Computed values

PBEsol gives Ga3ScO6 in No. 8 ((001) biaxial strain, ε = -3.6%) a distance from Ga to its farthest first-shell neighbor of 2.045 angstrom and an ε_⊥ (normal to the (001) plane) of 2.729 %.
WC gives rock-salt GaN in Fm-3m a volume per atom of 10 Å^3/atom. As measured, GaN (P63mc) has a volume of 11.52 Å³/atom (diffraction).
MACE-MPA-0 (machine-learned potential) gives TaCrAlC in P63mc (remark: without LO-TO splitting) a highest optical phonon frequency at Γ of 551 cm⁻¹.
MACE-MPA-0 (machine-learned potential) gives Pb2TiTaO6 in P4/mmm a ΔE_f of -2.4 eV atom⁻¹.
PBEsol predicts that rhombohedral Sb has a volume per atom of 30 Å^3/atom. Measurements on it find a volume of 30.20 Å³/atom (diffraction).
PBEsol gives ordered Ga0.75In0.25Sb in No. 156 a ρ of 5.626 g/cm³, a nearest-neighbor distance averaged over all atoms of 2.669 angstrom, a lattice constant a of 4.373 angstrom, a c-axis lattice parameter of 14.45 angstrom and a mean distance between the indium site and the 4 closest atoms of 2.767 angstrom.
r²SCAN predicts that face-centered cubic Co has a volume per atom of 11 Å^3/atom. Experimentally, it has a volume of 11.13 Å³/atom (diffraction).
PET-OMat-S (machine-learned potential) gives spinel Co2SiO4 (8 GPa) a volume per atom of 9 Å^3/atom. In the lab, Co2SiO4 (Pnma) at ambient pressure shows a volume of 10.62 Å³/atom (diffraction).
PBEsol gives ordered In0.5Sc0.5N in No. 33 (uniaxially strained by -1.2% along [100]) a calculated smallest direct gap of 2.227 eV.
LDA gives Si3GeSn2 in Imm2 a Hill-averaged shear modulus G_H of 44.28 GPa, a Hill-averaged Young's modulus of 110.0 GPa, a Poisson's ratio (Voigt–Reuss–Hill average) of 0.242, a Vickers hardness (empirical model) of 6.687 GPa, a polycrystalline longitudinal sound velocity of 5.335 km s⁻¹ and a transverse wave speed c_T in a polycrystalline solid of 3.112 km s⁻¹.
SCAN predicts that HfSiC2 in No. 160 (remark: doubtful) has an electron effective mass m* of 0.59 mₑ.
PBEsol gives AlN (uniaxially strained by -1.5% along [11-20]) a wavenumber of the lowest-lying optical phonon at the Brillouin zone centre (negative if imaginary) of 230.6 cm⁻¹ and an average electronic part of the relative permittivity of 4.554. In experiments on unstrained AlN (P63mc), the electronic permittivity is 4.6.
PBE+U gives MnSn9O20 in No. 12 a volume per atom of 12 Å^3/atom.
MACE-MPA-0 (machine-learned potential) gives Zr5CuPb3 in No. 193 ((0001) biaxial strain, ε = -1%) an E(ε) − E(0) of 3.677 meV per atom and an average in-plane normal stress (+ tensile, − compressive) of -2.665 GPa.
GFN1-xTB (tight binding) predicts that GaP in No. 187 has a Hill-averaged shear modulus G_H of 22.75 GPa, a Hill-averaged Young's modulus of 61.92 GPa, a relative energy vs. the sphalerite-type polymorph of 499.7 meV per atom, a Poisson's ratio (Voigt–Reuss–Hill average) of 0.361, a polycrystalline longitudinal sound velocity of 4.937 km s⁻¹ and a transverse wave speed c_T in a polycrystalline solid of 2.302 km s⁻¹. When GaP (F-43m) is measured, the shear modulus is 56 GPa (polycrystal, 298 K), the Young's modulus is 140 GPa, the Poisson's ratio is 0.31 (single crystal), the longitudinal speed of sound is 6.3 km/s and the transverse speed of sound is 3.75 km/s.
MACE-MPA-0 (machine-learned potential) predicts that YMnCo in No. 74 ((001) biaxial strain, ε = +1%) has a volume per atom of 16 Å^3/atom.